Computed values

Within DFT-PBE, cubic TiRu₂Ag (Fm-3m, #225) is found to have an energy of formation of 0.12 eV/atom. Within DFT (LDA), monoclinic Si₂CGe (Cm, #8) (+1% uniaxial strain along [100]) is found to have a density of states within about 0.4 eV of the Fermi level of 0.181 states/eV per atom. Within DFT-PBE, cubic CuAlCr₄S₈ (F-43m, #216) is found to have a volume of 17.7 Å³/atom. Within GFN1-xTB (tight binding), rhombohedral ordered Ge₀.₇Si₀.₃ (R3m, #160) (-0.8% biaxial strain in the (10-10) plane) (remark: doubtful: the gap is so narrow that the bands may be inverted) is found to have a mean electron mass of 0.31 m_e. orthorhombic NbMnP (Pnma, #62) was studied in DFT-PBE, where its volume equals 13.1 Å³/atom. BaPbOS (R3m) was studied in DFT-PBE, where its calculated band gap equals 1.92 eV. Within r2SCAN+D3(BJ), monoclinic MoSSe (Cm, #8) (at 1 GPa) is found to have a calculated band gap of 0.72 eV. When MoSSe (P3m1) is measured, the optical gap is 1.68 eV (film, 1 layer, photoluminescence). trigonal WMo₃Se₂Te₆ (P3m1, #156) was studied in PET-OMat-S (machine-learned potential) (remark: doubtful: it includes the strain energy of another functional's geometry), where its energy of formation equals -0.30 eV/atom. Within DFT-PBEsol, tetragonal PbSnO₃ (P4mm, #99) (on the lattice of PbTiO3) is found to have a hole mass (harmonic mean over directions) of 0.647 m_e. Within DFT (r2SCAN), trigonal Cd₃Hg₃Be₅ZnS₁₂ (P31m, #157) (-4.5% biaxial strain in the (0001) plane) is found to have a lattice constant a of 6.261 Å, a lattice constant c of 13.31 Å, a density of 5.272 g/cm³, a mean distance to the nearest neighbour of 2.249 Å, a shortest distance from Hg to its first shell of neighbours of 2.456 Å and a longest distance from Hg to its first shell of neighbours of 2.539 Å. orthorhombic ordered Ta₀.₅Nb₀.₅N (Imm2, #44) was studied in DFT-PBE, where its lowest optical phonon at the zone centre (negative if imaginary) equals 189.2 cm⁻¹. Within PET-OMat-S (machine-learned potential), rhombohedral ScIn₃B₃ (R3m, #160) (remark: without LO-TO splitting) is found to have a top optical phonon of 996 cm-1. orthorhombic ordered Ge₀.₅Si₀.₅O₂ (Imm2, #44) (at 5 GPa) was studied in PET-MAD-S 1.6 (machine-learned potential), where its volume equals 16.3 Å³/atom. Within DFT-PBE, monoclinic CoCuGeSi (Pm, #6) (+0.8% uniaxial strain along [010]) is found to have a volume of 13.6 Å³/atom. LaBiAl2O6 (P4/nbm) was studied in DFT (LDA), where its hole mass (harmonic mean over directions) equals 1.019 m_e. Within DFT-PBEsol, zabuyelite (Li2CO3) (C2/c) (+0.8% biaxial strain in the (001) plane) is found to have a static permittivity of 5.6. In the lab, unstrained Li2CO3 (C2/c) shows a static permittivity of 4.9 (291 K, at 200 kHz). Within PET-OMat-S (machine-learned potential), trigonal Cd₅ZnS₃Se₃ (P3m1, #156) is found to have a volume of 27.0 Å³/atom. Within DFT-PBE, wurtzite BeSe (remark: doubtful: it includes the strain energy of another functional's geometry) is found to have an energy relative to the zinc blende structure of 6.09 meV/atom. rhombohedral ordered PbSe₀.₅Te₀.₅ (R-3m, #166) was studied in DFT (LDA), where its calculated band gap equals 0.39 eV. In experiments on PbSe0.5Te0.5 (alloy, Fm-3m), the band gap is 0.3 eV (300 K, optical gap). rhombohedral ScInGa₂O₆ (R3, #146) (-1.5% biaxial strain in the (0001) plane) was studied in DFT (LDA), where its mean electron mass equals 0.31 m_e. YGaAl2N4 (C2/m) was studied in DFT-PBEsol, where its hole mass (harmonic mean over directions) equals 0.445 m_e. Within DFT-PBEsol, monoclinic NiPdSi₂ (P2₁/m, #11) is found to have a volume of 13.2 Å³/atom. Ni (I4/mmm) was studied in rSCAN, where its net moment equals 0.00 μB/atom. As measured, Ni (fcc, Fm-3m) has a saturation moment per atom of 0.6 μB. Within DFT (r2SCAN), Ba2BiTaO6 (R-3) is found to have a mean electron mass of 0.50 m_e. Within revPBE, cubic NiS (Fm-3m, #225) (+1% biaxial strain in the (001) plane, other dimensions held) is found to have a density of states at the Fermi level of 0.757 states/eV per atom, a mean Fermi velocity of 6.200 10⁵ m/s, an energy relative to the unstrained cell of 2.475 meV/atom and a mean in-plane stress, positive in tension of 2.591 GPa. Within HSE03, tetragonal KLaZrTiO₆ (I-4, #82) (-1.5% biaxial strain in the (001) plane) is found to have a calculated smallest direct gap of 4.004 eV. Within MACE-MPA-0 (machine-learned potential), orthorhombic Sn (Cmmm, #65) is found to have a volume of 29.2 Å³/atom. Experiment gives Sn (I41/amd) a volume of 27.05 Å³/atom (diffraction). Within GFN1-xTB (tight binding), BP (Fmm2) is found to have a calculated smallest direct gap of 0.788 eV. In experiments on BP (F-43m), the smallest direct gap is 4.25 eV (film, photo- and electroreflectance). Within LAK, tetragonal WS₃ (I4/mcm, #140) (at 3 GPa) is found to have a density of states within about 0.4 eV of the Fermi level of 0.189 states/eV per atom. rhombohedral BaAg₂Pb (R-3m, #166) (-1% uniaxial strain along [0001]) was studied in DFT-PBE (remark: doubtful), where its energy relative to the unstrained cell equals 0.324 meV/atom. hexagonal BeF₂ (P6₂22, #180) was studied in GLLB-SC (remark: doubtful), where its hole mass (harmonic mean over directions) equals 3.807 m_e. cubic Cr (Im-3m, #229) (at 3 GPa) was studied in DFT-PBEsol, where its density of states within about 0.2 eV of the Fermi level equals 0.681 states/eV per atom, its mean Fermi velocity equals 5.438 10⁵ m/s, its Drude plasma energy (mean over directions) equals 7.372 eV and its resistivity times mean free path, ρλ (mean over directions) equals 5.700 10⁻¹⁶ Ω m².